First-principles data

crystal	symmetry	measured	functional	remark	result
CaB6	Pm-3m	volume = 10.17 Å³/atom (diffraction)	SCAN	-	atomic volume 10 A^3/atom
ZB GaAs	-	bulk modulus = 75.4 GPa (zincblende)	r2SCAN, Reuss's bound at 300 K	-	bulk modulus K 70 GPa
tetragonal zircon BiVO4	I4_1/amd	-	DFT (r2SCAN)	-	heat of formation -2.1 eV per atom
Nb3Se5Cl7	P2_1/m	band gap = 1.49 eV (monoclinic, 300 K)	revTPSS	it relaxed far from the starting structure	calculated band gap E_g 1.1 eV
rock salt RbCl	-	a = 6.55 Å	revPBE+D3	-	length of lattice vector a 6.666 Å
γ-Sn3N4	-	shear modulus = 64 GPa (γ, spinel, nanoindentation)	rVV10	-	aggregate shear modulus 89.7 GPa; isotropic Young's modulus 224 GPa; isotropic transverse contraction ratio 0.250; elastic stiffness c11 228 GPa; elastic stiffness c12 110 GPa; elastic stiffness c13 110 GPa
corundum-type V2O3	R-3c	shear modulus = 80.18 GPa (α-Al2O3 type (trigonal), single crystal, 273 K, Hill average, ultrasonic pulse), Poisson's ratio = 0.294 (α-Al2O3 type (trigonal), single crystal, 298 K, Hill average, ultrasonic pulse), C11 = 265 GPa (high-temperature metallic phase, 298 K), C12 = 71 GPa (trigonal, single crystal, 293 K, ultrasonic), C13 = 148 GPa (trigonal, single crystal, 293 K, ultrasonic)	optB86b-vdW	-	aggregate shear modulus 98.1 GPa; isotropic Young's modulus 255 GPa; isotropic transverse contraction ratio 0.302; elastic stiffness c11 305 GPa; elastic stiffness c12 134 GPa; elastic stiffness c13 182 GPa
CeSn3	Pm-3m	bulk modulus = 54 GPa	optB88-vdW	-	bulk modulus K 58 GPa
ilmenite-type MnTiO3	-	a = 5.14, c = 14.36 Å (E2_2 (ilmenite type))	revTPSS	-	length of lattice vector a 5.118 Å; c-axis length 14.189 Å
CsSc(SeO3)2	Pnma	a = 17.48, b = 5.604, c = 6.992 Å (298 K, diffraction, on the paper's own axes)	revPBE+D3	-	length of lattice vector a 17.755 Å; unit-cell edge length b 5.672 Å; c-axis length 6.995 Å
orthorhombic V2O5	Pmmn	formation enthalpy = -370.6 kcal/mol (298.15 K)	LAK	-	heat of formation -2.5 eV per atom
Na2In2SiS6	Cc	-	rVV10	-	length of lattice vector a 12.191 Å; unit-cell edge length b 7.738 Å; c-axis length 12.362 Å; angle between the a and c axes 109.10 °
PbF2	Fm-3m	C44 = 24.54 GPa (fluorite, single crystal)	r2SCANh	-	elastic stiffness c33 115 GPa; elastic stiffness c44 23.9 GPa; elastic stiffness c66 23.9 GPa
rock salt NaH	-	volume = 14.53 Å³/atom (diffraction)	r2SCAN+D3	-	atomic volume 13 A^3/atom
B1 LaSe	-	volume = 27.82 Å³/atom (diffraction)	BEEF-vdW	-	atomic volume 29 A^3/atom
La4Cu6MnS10	P-1	-	DFT (r2SCAN)	in its own antiferromagnetic order	net magnetization 0.0 Bohr magnetons per atom
fcc Ir	Fm-3m	C44 = 270 GPa (0 K)	vdW-DF-cx	-	elastic stiffness c33 634 GPa; elastic stiffness c44 279 GPa; elastic stiffness c66 279 GPa
monoclinic LaVO4	-	volume = 13.90 Å³/atom (293 K, diffraction)	B3LYP	-	atomic volume 14 A^3/atom
Cs2HfF6	P-3m1	a = 6.39, c = 5 Å (hexagonal, powder, X-ray diffraction card)	DFT (r2SCAN)	-	length of lattice vector a 6.382 Å; c-axis length 4.986 Å
O3-LiVO2	-	-	revPBE	-	longitudinal wave velocity v_l 7.24 km s⁻¹; speed of sound (shear) 4.20 km s⁻¹; Debye temperature T_D 657 K
Cr2AlC MAX phase	-	-	vdW-DF2	in its own antiferromagnetic order	net magnetization 0.0 Bohr magnetons per atom
Pd2HfGa	Fm-3m	-	DFT (PBEsol)	-	atomic volume 16 A^3/atom
Na2Ti2As2O	I4/mmm	-	revPBE	-	atomic volume 19 A^3/atom
orthorhombic InVO4	-	a = 5.758, b = 8.53, c = 6.587 Å (powder X-ray diffraction, on the paper's own axes)	AM05	-	length of lattice vector a 5.738 Å; unit-cell edge length b 8.611 Å; c-axis length 6.665 Å